DFT results

According to r2SCAN+U, Cr4Sb2O9 (C2/c) has a volume of 12 Å³/atom.
At the r²SCAN level, Re$_5$B$_2$P (I4/mcm) shows a volume of 12 Å³/atom.
At the GGA-PBEsol level, LaHfN$_2$ (R$\bar{3}$m) shows a volume of 14 Å³/atom.
At the r2SCAN+rVV10 level, Ti$_2$MoTe$_2$S$_4$ (P2$_1$/m) shows a volume of 22 Å³/atom.
At the r2SCAN+rVV10 level, MgZnSi2As4 (I-4) shows a volume of 22 Å³/atom.
According to r2SCAN+rVV10, K(HNO3)2(NO3) (P1) has a volume of 12 Å³/atom.
At the r²SCAN level, PdSn$_2$ (Cmce) shows a volume of 22 Å³/atom. Measurements on PdSn2 (I41/acd) find a volume of 21.37 Å³/atom (diffraction).
According to LDA, ThMg$_{35}$B$_{72}$ (P6/mmm) has a volume of 9 Å³/atom.